DFT results

- trigonal K2GeF6, (10-10) slab, 19.5 Å thick film: RPBE electron affinity 0.81 eV
- 3C-SiC (F-43m), boron incorporated on the carbon sublattice (B(C)), 1 of 16 replaced: PBEsol unit-cell parameter a 4.379 angstrom, average nearest-neighbor distance at the 4-coordinate dopant site 1.941 angstrom, change in cell volume per atom 1.392 %
- LuSe, (110) film, about 10 Å thick, with Sc for the outermost Lu: PBEsol DOS within ~0.2 eV of E_F 0.710 states/eV per atom
- Ba5CdO6 (Pmmm): PBE+D3 atomic volume 19.9 A^3/atom
- MnS (R-3m), Fe substituting for Mn, 1 in 14: PBEsol unit-cell parameter a 3.542 angstrom, c 8.560 angstrom, average nearest-neighbor distance at the 6-coordinate dopant site 2.353 angstrom, change in cell volume per atom -2.656 %
- ZnHgSSe (R3m), silver incorporated on the zinc sublattice (Ag(Zn)), 25% Ag-doped: r2SCAN theoretical largest spacing between adjacent energy levels near the Fermi level 0.395 eV, theoretical occupied-unoccupied gap 0.000 eV
- BaIr2P2 (I4/mmm), sulfur incorporated on the phosphorus sublattice (S(P)), 1 of 10 replaced: PET-OMAD-S (machine-learned potential) ΔE_sub 0.80 eV
- CsI, (110) thin film, approximately 10 Å thick, with K on the outermost Cs sites: PBEsol IP 5.23 eV
- Ge2Si3C3Sn2 (P3m1), phosphorus incorporated on the carbon sublattice (P(C)) (site 1 of 3), 1 of 9 replaced: PBE (remark: doubtful: it includes the strain energy of another functional's geometry) ΔE_sub -0.16 eV
- Cd3HgSTeSe2 (Cm): Stillinger-Weber (force field) bulk modulus B 52 GPa
- γ-InSe (R3m): PBE+D3(BJ) atomic volume 29.2 A^3/atom
- Sn2SiGe7 (Cm), neutral missing tin atom (v(Sn)) (next to 4 Ge), 30 atoms/cell: LDA DOS within ~0.4 eV of E_F 0.232 states/eV per atom
- ScInAl2O6 (R3): PBEsol theoretical largest spacing between adjacent energy levels near the Fermi level 3.446 eV, theoretical occupied-unoccupied gap 3.446 eV
- GaAlB2N4 (P3m1), cadmium incorporated on the gallium sublattice (Cd(Ga)), 1 of 4 replaced: HSE06 theoretical occupied-unoccupied gap 0.000 eV
- Si2CGe (P3m1), neutral germanium antisite on the silicon site (Ge(Si)) (site 1 of 6), 36-atom simulation cell, with respect to the elemental phases: LDA (remark: doubtful: it includes the strain energy of another functional's geometry) ΔE_f 0.27 eV
- InGa3Se2S2 (P3m1), antimony incorporated on the sulfur sublattice (Sb(S)) (next to 3 Ga), 25% Sb-doped: PBE+D3 theoretical occupied-unoccupied gap 0.000 eV
- Si: r2SCAN atomic volume 20.1 A^3/atom; vs experimental value: volume 20.02 Å³/atom (300 K, diffraction)
- ilmenite-type MgTiO3, (0001) slab, 4.6 Å thick film: PBEsol electron affinity 1.52 eV
- TiMoSe2Te2 (P-6m2), antimony incorporated on the selenium sublattice (Sb(Se)), at a (0001) biaxial strain of -0.8% (ordered structure's axes), site fraction 1/8: LDA (remark: doubtful: it includes the strain energy of another functional's geometry) ΔE_sub 1.58 eV
- Mg3CdZn2O6 (P3m1), neutral missing zinc atom (v(Zn)) (site 2 of 2), 36 atoms/cell: PBE average nearest-neighbor outward relaxation at the defect site 0.395 angstrom, displacement d_max of the most displaced host atom 0.461 angstrom
- SnP (P-3m1), (11-20) slab, 6.2 Å thick film: MACE-MPA-0 (machine-learned potential) surface formation energy 0.38 J/m2
- GeCSi6 (Cm), (0 1 0) slab, 3.7 Å thick film: r2SCAN surface formation energy 1.02 J/m2
- LiCuSn2 (P-3m1), (11-20) slab, 4.2 Å thick film: PBE (remark: doubtful) DOS within ~0.2 eV of E_F 0.242 states/eV per atom
- MnCoCuAl (P4mm), (1 1 0) slab, 8.3 Å thick film: PBEsol (remark: not the ground state) total magnetic moment per atom 1.12 Bohr magnetons per atom